DFT results

Calculations on In5P2Sb3 [Immm] with DFT-PBEsol yield a volume of 25 Å³ per atom.
Calculations on ordered ZnS0.25Te0.125Se0.625 [Pm] with Stillinger-Weber (force field) yield a volume of 23 Å³ per atom.
Calculations on Rb4TiVF10 [C2/m] with CHGNet 0.3.0 (machine-learned potential) yield a volume of 20 Å³ per atom.
With r²SCAN+rVV10, we obtain for GaSc3O [P63/mmc] a volume of 16 Å³ per atom.
With rMS-RPBEl, we obtain for HfTl2Cl4Br2 [C2/m] (remark: doubtful: it relaxed to a cell whose proportions differ from the given one's by over 8%) a volume of 39 Å³ per atom.
With MACE-MPA-0 (machine-learned potential), we obtain for Ca4As7P [Cm] a volume of 23 Å³ per atom.
With DFT-r2SCAN, we obtain for Sn4CuCo [P4/mmm] a volume of 21 Å³ per atom.
With AM05, we obtain for Ag2Li3O4 [C2/m] a volume of 11 Å³ per atom.
With PBEsol+D3, we obtain for MgCs2Si [Cmcm] a volume of 39 Å³ per atom.
Calculations on Hf3Ni2Si4 [C2/m] with SevenNet-l3i5 (machine-learned potential) yield a volume of 15 Å³ per atom.
With DFT-r2SCAN, we obtain for GaInTe3 [P21/c] a volume of 35 Å³ per atom.
With Stillinger-Weber (force field), we obtain for ordered ZnSe0.5Te0.5 [I-42m] a volume of 26 Å³ per atom.
With DFT-r2SCAN, we obtain for ordered Zn0.2Cd0.8S [I-4] a volume of 24 Å³ per atom.
Calculations on Zn2CdS3 [Imm2] with PET-MAD-S 1.6 (machine-learned potential) yield a volume of 21 Å³ per atom.
Calculations on Ge2Si2C [Imm2] with DFT-r2SCAN yield a volume of 17 Å³ per atom.
Calculations on CoNi2InSb [P-6m2] with DFT-r2SCAN yield a volume of 15 Å³ per atom.
Calculations on Ru2Nb2C3 [P-1] with DFT-HSE06 yield a volume of 12 Å³ per atom.
Calculations on Si [C2/m] with DFT-HSE06 yield a volume of 22 Å³ per atom. In experiments on Si (Fd-3m), the volume is 20.02 Å³/atom (300 K, diffraction).
With rev-vdW-DF2, we obtain for GeS [Imma] a volume of 27 Å³ per atom. When GeS (Pnma) is measured, the volume is 20.48 Å³/atom (diffraction).
With CAM-B3LYP, we obtain for ordered Mg0.5Cd0.5SnO3 [R3] a volume of 12 Å³ per atom.
With DFT (LDA), we obtain for Cu4Y3Si2 [C2/m] a volume of 17 Å³ per atom.
Calculations on Ti2CoSe4 [C2/m] with DFT-r2SCAN (remark: doubtful) yield a volume of 19 Å³ per atom.
With SevenNet-l3i5 (machine-learned potential), we obtain for Co8FeRu5Ni2 [I-42m] a volume of 12 Å³ per atom.
With MACE-MPA-0 (machine-learned potential), we obtain for orthorhombic YLaO3 a volume of 16 Å³ per atom.
With r²SCAN+rVV10, we obtain for Ga3Ni2RhZr3 [P-62m] a volume of 16 Å³ per atom.
With DFT-PBEsol, we obtain for Sr4Zn [I4/m] a volume of 42 Å³ per atom.
With PET-MAD-S 1.6 (machine-learned potential), we obtain for AlB3PSb2As [Pm] a volume of 18 Å³ per atom.
With DFT-PBEsol, we obtain for NbCaO3 [R3c] a volume of 12 Å³ per atom.
Calculations on In3Ga2As3Sb2 [F222] with PET-OMat-S (machine-learned potential) yield a volume of 30 Å³ per atom.
With DFT-HSE06, we obtain for Mg2TiGeN4 [Pmn21] a volume of 12 Å³ per atom.
With DFT-r2SCAN, we obtain for TiNb2C3 [C2/m] a volume of 11 Å³ per atom.
Calculations on PdRh2La2 [P4/mbm] with PET-OMat-S (machine-learned potential) yield a volume of 22 Å³ per atom.